DFT (PBEsol) run on orthorhombic FeCoPtAu5 (space group Pmm2) finished: atomic volume = 15 A^3/atom
PET-OMAD-S (machine-learned potential) run on monoclinic ordered Sc0.5Al0.5N (space group C2/m) finished: atomic volume = 10 A^3/atom
DFT (PBEsol) run on orthorhombic RhNiPt2Al4 (space group Imm2), -0.8% uniaxial strain along [010] finished: atomic volume = 13 A^3/atom
OFR2 run on monoclinic RuAgCu2 (space group P2/m), +1.2% biaxial strain in the (001) plane finished: atomic volume = 14 A^3/atom
DFT (PBEsol) run on orthorhombic NaLiSe (space group Cmme) finished: atomic volume = 26 A^3/atom
GFN1-xTB (tight binding) run on trigonal SnSi5 (space group P-3m1) finished: atomic volume = 23 A^3/atom
r²SCAN+D3(BJ) run on C12H10Cl2HgN2O4 (space group P-1), at 2 GPa finished: atomic volume = 10 A^3/atom [experimental value: C12H10Cl2HgN2O4 (P-1) at ambient pressure: volume 11.63 Å³/atom (298 K, diffraction)]
DFT (PBEsol) run on monoclinic ordered In0.625Ga0.375Te (space group Pm) finished: atomic volume = 28 A^3/atom
PET-OMat-S (machine-learned potential) run on tetragonal Mg2GdAg (space group I4/mmm) finished: atomic volume = 22 A^3/atom
HISS run on cubic ZrMnCoSn (space group F-43m) finished: atomic volume = 15 A^3/atom
r2SCAN meta-GGA run on L12 Ni3Fe (space group Pm-3m), +1.5% biaxial strain in the (111) plane finished: atomic volume = 11 A^3/atom [experimental value: unstrained Ni3Fe (Pm-3m): volume 11.14 Å³/atom (diffraction)]
HSE06 hybrid DFT run on trigonal SrRuFeO6 (space group P-31c), -4.5% biaxial strain in the (0001) plane finished: atomic volume = 12 A^3/atom
r2SCAN meta-GGA run on orthorhombic TaSnSi6C4Ge4 (space group Amm2) finished: atomic volume = 16 A^3/atom
r2SCAN meta-GGA run on rhombohedral ordered Mg0.2Hg0.8Se0.4Te0.6 (space group R3m) finished: atomic volume = 33 A^3/atom
r2SCAN meta-GGA run on CdZnO2 (space group I41/amd), at 10 GPa finished: atomic volume = 11 A^3/atom
DFT (PBEsol) run on triclinic MgAg2SiTeSe3 (space group P1) finished: atomic volume = 26 A^3/atom
DFT (PBEsol) run on hexagonal Ca2Ag (space group P-62m) finished: atomic volume = 29 A^3/atom
r2SCAN meta-GGA run on parkerite-type Pd3Bi2Se2, -0.75% uniaxial strain along [001] finished: atomic volume = 22 A^3/atom
DFT (PBEsol) run on orthorhombic WCoGe (space group Pnma) finished: atomic volume = 13 A^3/atom
HSE06 hybrid DFT run on orthorhombic lithium oxide (space group Pnma), -3% biaxial strain in the (100) plane finished: atomic volume = 7 A^3/atom [experimental value: unstrained Li2O (Fm-3m): volume 8.18 Å³/atom (diffraction)]
WC run on orthorhombic ZrV2N (space group Cmmm) finished: atomic volume = 13 A^3/atom
DFT (PBEsol) run on tetragonal Ga4Fe4C (space group I4/mmm) finished: atomic volume = 12 A^3/atom
HSE06 hybrid DFT run on monoclinic Ba2SrCdTe4 (space group P2/m) finished: atomic volume = 38 A^3/atom
WC run on orthorhombic BaPbZr2O6 (space group Amm2) finished: atomic volume = 15 A^3/atom